DFT results

## BiSbSe3, two-dimensional crystal
PBE+D3(BJ) results
electron affinity: 5.0 eV

## orthorhombic Ta3NbC4 [Cmmm], (001) biaxial strain, ε = +2%
PBEsol results
lattice constant a: 6.410 Å
lattice constant b: 9.053 Å
lattice constant c: 3.106 Å
density: 12.60 g/cm³
mean distance to the nearest neighbour: 2.229 Å
shortest distance from Nb to its first shell of neighbours: 2.241 Å

## tetragonal NiSe [P4_2/mmc], +1.5% uniaxial strain parallel to [001]
r2SCAN results
volume: 19 Å³ per atom
measured: unstrained NiSe (P63/mmc): volume 15.51 Å³/atom (diffraction)

## tetragonal Nb2S5 [I4/mmm]
LDA results
density of states within about 0.2 eV of the Fermi level: 0.450 states/eV per atom

## cubic Laves phase LaAl2
r2SCAN results
density of states within about 0.2 eV of the Fermi level: 0.569 states/eV per atom

## Ge3SiO8 [Cmmm]
LDA results
hole mass (harmonic mean over directions): 1.319 m_e

## GeSn4 [R-3m]
SevenNet-l3i5 (machine-learned potential) results
volume: 33 Å³ per atom

## tetragonal TaWCo6 [P4/mmm], -2.4% uniaxial strain parallel to [110]
PBE results
lattice constant a: 3.573 Å
lattice constant c: 7.303 Å
density: 12.80 g/cm³
mean distance to the nearest neighbour: 2.494 Å
shortest distance from Ta to its first shell of neighbours: 2.494 Å
longest distance from Ta to its first shell of neighbours: 2.586 Å

## orthorhombic Hg6SeSTe4 [C222]
r2SCAN results
volume: 33 Å³ per atom

## tetragonal TaAs [I4_1md]
PET-OMat-S (machine-learned potential) results
energy of formation: -0.5 eV per atom

## AlGaF6 [R-3], +2.25% biaxial strain in the (0001) plane, other dimensions held
PBE results
energy relative to the unstrained cell: 1.000 meV/atom
mean in-plane stress, positive in tension: 1.396 GPa

## stishovite (SiO2) [P42/mnm], at 12 GPa
GW (G0W0@PBE) results
computed smallest direct gap: 8.512 eV
measured: SiO2 (P42/mnm) at ambient pressure: optical gap 8.75 eV (single crystal, 290 K, optical absorption threshold)

## Ca2BiTaO6 [P4/mmm], on the lattice of Sr2BiTaO6
PBE results
density of states within about 0.2 eV of the Fermi level: 0.092 states/eV per atom

## trigonal Sn2PtS2Se4 [P3m1]
LDA results
remark: doubtful: it includes the strain energy of another functional's geometry
energy of formation: -0.4 eV per atom

## anti-CdCl2-type Cs2O [R-3m], -2.25% biaxial strain in the (0001) plane
PET-MAD-S 1.6 (machine-learned potential) results
remark: doubtful: it relaxed to a cell whose proportions differ from the given one's by over 8%; without LO-TO splitting
top optical phonon: 283 cm⁻¹

## M'-YTaO4 [P2/c], initial space group Pc
SevenNet-l3i5+D3(BJ) (machine-learned potential) results
energy of formation: -3.3 eV per atom
measured: formation enthalpy -2067 kJ/mol, or -3.571 eV/atom (M' monoclinic, powder, 298 K, oxide melt solution calorimetry with literature oxide enthalpies)